Calculated properties

Formula & Space group & Functional & Volume [Å³ per atom] & lab value \\
\hline
IrCuAu & P4/nmm & DFT (r2SCAN) & 14.5 & - \\
Rb2NaZrCl6 & Fm-3m & r2SCAN+rVV10 & 28.0 & - \\
VNi2Pt & I-4m2 & DFT (r2SCAN) & 12.2 & - \\
CaLaY2Se4 & P2/m & r2SCAN+rVV10 & 25.2 & - \\
CaMn4Al8 & I4/mmm & DFT (r2SCAN) & 16.0 & - \\
SnGe2Te3 & P-3m1 & r2SCAN+rVV10 & 27.9 & - \\
NbNi5Pt6 & Cmmm & DFT (r2SCAN) & 13.6 & - \\
Sr2Pd3AuSn4 & P-4m2 & DFT (r2SCAN) & 23.7 & - \\
NiZnSb2 & P-3m1 & DFT (r2SCAN) & 19.7 & - \\
Ca2YNpN4 & P2/m & DFT (r2SCAN) & 14.8 & - \\
V3O4F2 & P-1 & r2SCAN+U & 10.6 & - \\
AuAs2Te & P2/m & DFT (r2SCAN) & 22.6 & - \\
Ba2CaPt7B2 & R-3m & DFT (r2SCAN) & 17.9 & - \\
ZnSnSbAs & Cc & r2SCAN+rVV10 & 27.9 & - \\
Th6Mg23 & Fm-3m & DFT (r2SCAN) & 25.2 & - \\
1T-tantalum(IV) telluride & P-3m1 & r2SCAN+rVV10 & 27.3 & TaTe2 (C2/m): volume 26.32 Å³/atom (diffraction) \\
CaNpTiO6 & P-31c & r2SCAN+U & 13.6 & - \\
CaNbIr2Al & I-4m2 & DFT (r2SCAN) & 19.3 & - \\
Ir3AuZn4 & I4/mmm & DFT (r2SCAN) & 13.9 & - \\
SrCu6Sn6 & Immm & DFT (r2SCAN) & 18.9 & - \\
ScTi5Sn3 & P63/mcm & DFT (r2SCAN) & 19.0 & - \\
CoIrZn6 & Pmm2 & DFT (r2SCAN) & 13.2 & - \\
Ca2AlVO6 & P21/c & DFT (r2SCAN) & 10.2 & - \\
Rh2VIn & I4/mmm & DFT (r2SCAN) & 15.1 & - \\